DFT results

Task: estimate the PBE+D3(BJ) result for a sheet of orthorhombic arsenic (3 monolayers).
Answer: vacuum work function 4.16 eV
Experiment gives As (R-3m) a work function of 4.72 eV (photoelectric).

Task: estimate the PBE result for Cu substituting for Ni (next to 4 Pt and 6 Si) in Pt4Ni4Ge3Si5 [Pm] (1 in 8).
Answer: density of states within about 0.4 eV of the Fermi energy 0.294 states/eV per atom

Task: estimate the r2SCAN result for the (110) surface of chernovite-(Y) (yttrium arsenate) (5.0 Å slab).
Answer: valence band maximum below the vacuum level 7.92 eV

Task: estimate the PBEsol result for In substituting for Cd (site 1 of 3) in Cd3ZnSe4 [P3m1] (1 in 12).
Answer: substitutional energy 0.78 eV

Q: What does PET-MAD-S 1.6 (machine-learned potential) give for TiNbAlC [P63mc, hexagonal]?
A: The bulk modulus K is 155 GPa.
In the lab, TiNbAlC (alloy, P63/mmc) shows a bulk modulus of 183 GPa (synchrotron XRD in diamond anvil cell).

Task: estimate the PBE+D3(BJ) result for TiAsCl [P3m1, trigonal].
Answer: bulk modulus K 36 GPa

Q: What does LDA give for a sheet of 2H-SnS2 [P-3m1] (2 layers)?
A: The harmonic average of the effective mass of holes over crystal directions is 0.428 m₀.

Task: estimate the PBEsol result for the (11-20) surface of Hg3Zn2SeTe4 [R3m, rhombohedral] (4.4 Å slab).
Answer: average nearest-neighbour interatomic distance 2.589 Å, geometric slab thickness excluding atomic radii 2.991 Å and separation of the closest pair of atoms 2.372 Å

Q: What does r2SCAN give for Cl substituting for S in ZrSiS [P4/nmm] (1 in 8)?
A: The cell parameter a is 3.554 Å, the lattice constant c is 8.174 Å, the average distance from the dopant site to its 5 nearest neighbors is 2.771 Å and the ΔV_atom/V_atom is 0.613 %.

Q: What does optB88-vdW give for rhombohedral antimony triselenide [R-3m, rhombohedral] (remark: doubtful: it includes the strain energy of another functional's geometry)?
A: The ΔHf is -0.26 eV/atom.
Measurements on Sb2Se3 (Pnma) find a formation enthalpy of -127.9 kJ/mol, or -0.2651 eV/atom (powder, 298.15 K, direct-synthesis block calorimetry).

Q: What does r2SCAN give for the (010) surface of ZrTa3C4 [P21/m, monoclinic] (8.0 Å slab)?
A: The vacuum work function is 3.64 eV.

Task: estimate the WC result for the (11-20) surface of SnSi4C3Ge2 [R3m, rhombohedral] (3.5 Å slab) (remark: doubtful: it includes the strain energy of another functional's geometry).
Answer: surface energy per unit area 0.78 J/m²

Task: estimate the PET-OMAD-S (machine-learned potential) result for YScIn2N4 [Cm].
Answer: bulk modulus K 171 GPa

Q: What does PBEsol give for lanthanum yttrium oxide [P2/m, monoclinic]?
A: The cell parameter a is 5.928 Å, the unit-cell parameter b is 3.793 Å, the lattice constant c is 6.526 Å, the density is 6.242 g/cc, the average nearest-neighbour interatomic distance is 2.298 Å and the β angle of the conventional unit cell is 90.65 °.

Q: What does PBEsol give for Cu replacing Au (CuAu) in CoAuSi2 [Pmn21, orthorhombic] (doped with 25% copper) (remark: doubtful: the average over energy may be far from the value at the Fermi level itself, and can even change the other way)?
A: The density of states within about 0.4 eV of the Fermi energy is 0.321 states/eV per atom.

Task: estimate the PET-OMat-S (machine-learned potential) result for a neutral native Si interstitial (Si_i) in ordered Si1.5Ge0.5C [P3m1, trigonal] (24-atom simulation cell, with respect to the elemental phases).
Answer: E_form 2.08 eV

Q: What does PBE+D3(BJ) give for Mg2SiSe6S [R3] (remark: doubtful)?
A: The harmonic average of the effective mass of holes over crystal directions is 1.023 m₀.

Q: What does WC give for the (11-20) surface of TaVC [P3m1, trigonal] (6.0 Å slab)?
A: The density of states within about 0.2 eV of the Fermi energy is 0.958 states/eV per atom.

Task: estimate the PBE0 result for K4I2BrCl [I4/mmm, tetragonal] (remark: doubtful: it includes the strain energy of another functional's geometry).
Answer: energy of mixing ΔE_mix (reference states: K4Br3Cl and K4I3Cl, both in space group Im-3m) 9.771 meV/atom

Q: What does rev-vdW-DF2 give for a sheet of ordered W0.5Mo0.5O3 [Amm2, orthorhombic] (2 monolayers) (remark: doubtful)?
A: The vacuum work function is 8.91 eV.

Q: What does HSE06 give for a neutral Cu-on-Br antisite (CuBr) (4-fold site) in CsCu2Br3 [Cmcm, orthorhombic] (supercell size: 24 atoms)?
A: The calculated largest spacing between adjacent energy levels near the Fermi level is 3.219 eV and the calculated energy of the lowest unoccupied state relative to the highest occupied state is 3.219 eV.
In the lab, undoped CsCu2Br3 (Cmcm) shows an optical gap of 3.89 eV (powder, photoluminescence excitation peak at room temperature).

Task: estimate the LDA result for NiAl4 [R-3m, rhombohedral] (remark: doubtful: it includes the strain energy of another functional's geometry).
Answer: ΔHf -0.17 eV/atom

Q: What does PBEsol give for TiWSi4 [F222]?
A: The density of states within about 0.4 eV of the Fermi energy is 0.348 states/eV per atom.

Q: What does LDA give for In replacing Ge (In_Ge) in A15 V3Ge (sublattice concentration 1/8) (remark: doubtful)?
A: The density of states within about 0.4 eV of the Fermi energy is 1.169 states/eV per atom.

Task: estimate the PBE result for the (001) surface of FeB-type titanium monosilicide [Pnma, orthorhombic] (10.0 Å slab).
Answer: density of states within about 0.2 eV of the Fermi energy 0.870 states/eV per atom

Task: estimate the WC result for the (11-20) surface of ferroelectric lithium niobate [R3c, rhombohedral] (5.2 Å slab).
Answer: valence band maximum below the vacuum level 6.28 eV

Task: estimate the PBEsol result for a neutral O monovacancy (VO) (site 1 of 4) in CdZnW2O8 [P2, monoclinic] (supercell size: 24 atoms).
Answer: avg. 1NN radial relaxation around the defect (+ outward, − inward) -0.219 Å and maximum host-atom displacement 0.857 Å

Task: estimate the PBE result for Si2CGe [P63mc, hexagonal].
Answer: density of states within about 0.2 eV of the Fermi energy 0.213 states/eV per atom

Task: estimate the LDA result for ZrCo6Si6 [P6/mmm].
Answer: calculated band gap 0.00 eV

Task: estimate the PBE result for Mo replacing Ta (MoTa) in TiTaNbC3 [P3m1, trigonal] (sublattice concentration 1/4).
Answer: density of states within about 0.4 eV of the Fermi energy 0.337 states/eV per atom

Q: What does vdW-DF-C09 give for the (0001) surface of β-MoSi2 [P6222] (4.4 Å film)?
A: The calculated band gap is 0.00 eV.

Task: estimate the PBE result for a (001) film of AuGa (approximately 13 Å thick, with Sn on the outermost Ga sites).
Answer: average nearest-neighbour interatomic distance 2.666 Å, vertical distance between the top and bottom atoms 12.44 Å and minimum distance d_min from a substitution site to any atom in the rest of the slab 2.849 Å